Calculated properties

Task: estimate the PET-OMAD-S (machine-learned potential) result for CdZnSeTe [P3m1].
Answer: elastic constant C44 15.48 GPa, Poisson's ratio (Hill average) 0.335, longitudinal speed of sound in a polycrystal 3.533 km/s, transverse speed of sound in a polycrystal 1.761 km/s and elastic Debye temperature 193.5 K

Q: What does PBEsol give for trigonal Cd2SrSb2 [P-3m1, trigonal]?
A: The elastic constant C44 is 11.65 GPa, the Poisson's ratio (Hill average) is 0.314, the longitudinal speed of sound in a polycrystal is 3.284 km/s, the transverse speed of sound in a polycrystal is 1.710 km/s and the elastic Debye temperature is 184.0 K.

Task: estimate the SevenNet-l3i5 (machine-learned potential) result for hexagonal Nb2WCN2 [P-6m2, hexagonal].
Answer: elastic constant C44 39.74 GPa, Poisson's ratio (Hill average) 0.372, longitudinal speed of sound in a polycrystal 5.879 km/s, transverse speed of sound in a polycrystal 2.654 km/s and elastic Debye temperature 399.0 K

Q: What does PBE give for HfSiC2 [P-4m2]?
A: The elastic constant C44 is 31.47 GPa, the Poisson's ratio (Hill average) is 0.373, the longitudinal speed of sound in a polycrystal is 5.698 km/s, the transverse speed of sound in a polycrystal is 2.568 km/s and the elastic Debye temperature is 366.1 K.

In the lab, SnZnAs2 (I-42d) shows a transverse speed of sound of 2.49 km/s and a Debye temperature of 271 K (chalcopyrite, calorimetric, 0 K value, low-temperature specific heat).
Task: estimate the PET-OMAD-S (machine-learned potential) result for chalcopyrite SnZnAs2.
Answer: elastic constant C44 38.88 GPa, Poisson's ratio (Hill average) 0.286, longitudinal speed of sound in a polycrystal 4.186 km/s, transverse speed of sound in a polycrystal 2.293 km/s and elastic Debye temperature 260.1 K

Q: What does SevenNet-l3i5 (machine-learned potential) give for hexagonal Nb2TaCN2 [P-6m2, hexagonal]?
A: The elastic constant C44 is 137.8 GPa, the Poisson's ratio (Hill average) is 0.298, the longitudinal speed of sound in a polycrystal is 7.277 km/s, the transverse speed of sound in a polycrystal is 3.900 km/s and the elastic Debye temperature is 578.2 K.

Q: What does PET-OMat-S (machine-learned potential) give for Ti3CN [R3m] (remark: doubtful: the cell is unstable against strain in DFT)?
A: The elastic constant C44 is 39.89 GPa, the Poisson's ratio (Hill average) is 0.297, the longitudinal speed of sound in a polycrystal is 7.573 km/s, the transverse speed of sound in a polycrystal is 4.067 km/s and the elastic Debye temperature is 595.2 K.

Task: estimate the PET-MAD-S 1.6 (machine-learned potential) result for trigonal In2CuAu [P-3m1, trigonal].
Answer: elastic constant C44 29.48 GPa and Poisson's ratio (Hill average) 0.424

Task: estimate the PBEsol result for cubic InMgLi2 [Fm-3m, cubic].
Answer: elastic constant C44 44.11 GPa and Poisson's ratio (Hill average) 0.213

Experiment gives Rh (Fm-3m) a C44 of 184 GPa (single crystal), a Poisson's ratio of 0.26 (polycrystal, 295 K), a longitudinal speed of sound of 6194 m/s (fcc), a transverse speed of sound of 3465 m/s (polycrystal, 293 K) and a Debye temperature of 500 K (fcc, calorimetric, low-temperature limit).
Task: estimate the PBEsol result for Rh [Fm-3m].
Answer: elastic constant C44 211.7 GPa, Poisson's ratio (Hill average) 0.253, longitudinal speed of sound in a polycrystal 6.468 km/s, transverse speed of sound in a polycrystal 3.718 km/s and elastic Debye temperature 516.3 K

Task: estimate the PET-OMAD-S (machine-learned potential) result for tetragonal Al5AgTa2 [P4/mmm, tetragonal].
Answer: elastic constant C44 78.25 GPa, Poisson's ratio (Hill average) 0.270, longitudinal speed of sound in a polycrystal 5.443 km/s, transverse speed of sound in a polycrystal 3.056 km/s and elastic Debye temperature 401.4 K

Q: What does PBEsol give for tetragonal ordered GaP0.5Sb0.5 [P-4m2, tetragonal]?
A: The elastic constant C44 is 47.28 GPa, the Poisson's ratio (Hill average) is 0.251, the Vickers hardness (empirical estimate) is 5.821 GPa, the longitudinal speed of sound in a polycrystal is 4.796 km/s, the transverse speed of sound in a polycrystal is 2.766 km/s and the elastic Debye temperature is 316.7 K.